formula	space group	functional	bulk elastic modulus [GPa]	experimental value
W2MoSe9	Cmmm	PET-OMAD-S (machine-learned potential)	61	-
rock salt YSe	Fm3̄m	LDA	96	bulk modulus = 82 GPa (powder, high-pressure energy-dispersive XRD)
ReW₂Nb	P4mm	GGA-PBEsol	304	-
Al	-	LDA	94	bulk modulus = 75 GPa (293 K)
CdZnSe2	P-4m2	PET-MAD-S 1.6 (machine-learned potential)	54	-
V₃TaO₈	Amm2	MACE-MPA-0 (machine-learned potential)	78	-
ordered Ta₀.₂₅Nb₀.₇₅N	Pmm2	PET-OMat-S (machine-learned potential)	324	-
GaAl2BSb4	Pm	MACE-MPA-0+D3(BJ) (machine-learned potential)	68	-
Co₅Ir	C2/m	SevenNet-0 (machine-learned potential)	208	-
Mn2Fe5Ni	Amm2	PET-OMat-S (machine-learned potential)	163	-
Ag₃YC	Pm3̄m	LDA	130	-
AgLaSb₂	P4/nmm	PET-OMat-S (machine-learned potential)	58	bulk modulus = 67.5 GPa (tetragonal ZrCuSiAs-type, powder, 300 K, synchrotron XRD under pressure)
cubic perovskite PbRbBr₃	-	GGA-PBEsol	22	-
ordered Mg₀.₅Zn₀.₅Lu₂Pd	R3̄m	MACE-MPA-0 (machine-learned potential)	77	-
ordered GaTe₀.₅Se₀.₂₅S₀.₂₅	Pm	PBE+D3(BJ)	29	-
TaYO₄	Pbcn	MACE-MPA-0 (machine-learned potential)	169	-